Calculated properties

Formula & Symmetry & System & Functional & Result & experiment \\
\hline
infinite-layer SrFeO2 & P4/mmm & - & DFT-PBE & average DOS within approximately ±0.2 eV of the Fermi level 0.479 states/eV per atom; average Fermi velocity 3.180 10⁵ m/s; near-EF spin polarization -70.07 %; maximum local spin moment 2.777 μB & ordered moment = 3.6 μB (for Fe, at 10 K, by neutron diffraction, on a powder) \\
iron(II,III) sulfide (Fe3S4) & F-43m & - & DFT-PBEsol & computed band gap Eg 0.00 eV & - \\
ZnCdMg2S4 & I-42m & - & mBJ & computed Eg^dir 3.745 eV & - \\
Ti4Si3Ge & Cmmm & +1.2% shear strain between [010] and [001] & PET-MAD-S 1.6 (machine-learned potential) & energy difference ΔE with respect to the unstrained lattice 0.166 meV atom⁻¹; shear stress 0.171 GPa & - \\